Simulation summary

copper diselenite (C2/c) by SevenNet-0+D3(BJ) (machine-learned potential) (remark: not the ground state) -> atomic volume 13.5 Å³ per atom; vs measured: volume = 13.97 Å³/atom (292 K, diffraction)
K2TaSbO6 (P4/mmm), +3% uniaxial strain along [110], other dimensions held by rSCAN (remark: doubtful) -> directionally averaged hole effective mass (harmonic mean) 1.243 m_e
h-BN (P63/mmc), -2.4% uniaxial strain along [1-100] by LDA -> E_strain 13.87 meV atom⁻¹, uniaxial tensile stress (negative in compression) -21.30 GPa
Mn3Fe3Sn2 (P-6m2), ε_biax = -0.5% in the (0001) plane by SevenNet-l3i5 (machine-learned potential) -> atomic volume 13.6 Å³ per atom
lanthanum sesquicarbide (I-43d) by r²SCAN -> unit cell dimension a 8.828 Å, mass per unit volume 6.059 g cm⁻³, mean distance to the closest neighbouring atom 1.875 Å; vs measured: a = 8.817 Å, density = 6.07 g/cm³ (Pu2C3 type, X-ray)
orthorhombic potassium niobate by PBEsol -> atomic volume 12.8 Å³ per atom; vs measured: volume = 12.94 Å³/atom (diffraction)
Sr2NCl (R-3m) by PBE -> unit cell dimension a 3.913 Å, c-axis length 21.33 Å, mass per unit volume 3.958 g cm⁻³, mean distance to the closest neighbouring atom 2.763 Å; vs measured: a = 3.889, c = 20.898 Å (powder diffraction)
niobium pentoxide (Pmmn) by PBEsol -> atomic volume 13.9 Å³ per atom; vs measured: Nb2O5 (C2/c): volume = 11.91 Å³/atom (diffraction)
Mn3Fe3Zr2N2 (P-4m2) by MACE-MPA-0 (machine-learned potential) -> elastic stiffness coefficient c44 59.69 GPa
CuPt-ordered In0.5Al0.5P (R3m), -4.5% (0001) biaxial strain, out-of-plane dimension fixed by LDA -> computed smallest valence-to-conduction band gap at the same k-point 1.873 eV; vs measured: In0.5Al0.5P (zincblende random alloy, F-43m): smallest direct gap = 2.6 eV (film, low-temperature optical absorption)
Mg2SnCdS4 (P4/mmm) by PBE -> density of states within about 0.2 eV of the Fermi energy 0.073 states/eV per atom
InGa5N6 (P31m), ε_biax = +2% in the (10-10) plane by GFN1-xTB (tight binding) -> E_strain 6.217 meV atom⁻¹, avg. in-plane stress (+ = tension) 3.576 GPa
NaSb3O9 (P6/mmm) by PET-OMAD-S (machine-learned potential) -> Hill-averaged shear modulus GH 61.36 GPa, E_VRH 160.1 GPa, elastic stiffness coefficient c11 275.4 GPa, elastic stiffness coefficient c12 99.49 GPa, elastic stiffness coefficient c13 28.09 GPa, elastic stiffness coefficient c33 365.9 GPa
InGaAl4P6 (C222), +0.75% uniaxial strain along [010] by SevenNet-l3i5 (machine-learned potential) -> atomic volume 21.7 Å³ per atom
Hf2Ti4C3N3 (Cm) by MACE-MPA-0 (machine-learned potential) -> formation energy -1.39 eV atom⁻¹
silica (Cc) by PBEsol -> computed smallest valence-to-conduction band gap at the same k-point 5.604 eV; vs measured: SiO2 (P42/mnm): optical gap = 8.75 eV (single crystal, 290 K, optical absorption threshold)
gallium phosphide (R-3m), ε_biax = +2.4% in the (0001) plane by HSE06@PBE -> computed smallest valence-to-conduction band gap at the same k-point 1.602 eV; vs measured: unstrained GaP (F-43m): smallest direct gap = 2.78 eV (E0 end point of the alloy series)
TaSbI (P3m1) by PBE+D3(BJ) -> mass per unit volume 9.247 g cm⁻³, mean distance to the closest neighbouring atom 2.806 Å, unit cell dimension a 3.648 Å, c-axis length 6.695 Å, ⟨d⟩ from the Sb site to its 3 NNs 2.787 Å
Sr2NbSnO6 (P4/mmm), under an applied pressure of 12 GPa by PET-OMat-S (machine-learned potential) -> atomic volume 13.0 Å³ per atom
In4AlSbAs6 (C222) by PBE+rVV10L (remark: doubtful: it includes the strain energy of another functional's geometry) -> formation energy -0.10 eV atom⁻¹
CdAlS2F (P4/mmm), in the PbAlS2F lattice by PBEsol -> elastic stiffness coefficient c33 167.8 GPa, elastic stiffness coefficient c44 23.19 GPa
spinel silicon nitride, under an applied pressure of 6 GPa by r²SCAN -> effective mass of electrons 0.38 m_e; vs measured: Si3N4 (amorphous): electron mass = 0.5 m_e (film, approximate value)
Ca2GeO4 (P63mc) by PBEsol -> atomic volume 14.7 Å³ per atom; vs measured: Ca2GeO4 (Pnma): volume = 14.46 Å³/atom (295 K, diffraction)
Sn3VS8 (Pmm2) by PET-OMat-S (machine-learned potential) (remark: doubtful: it includes the strain energy of another functional's geometry) -> formation energy -0.20 eV atom⁻¹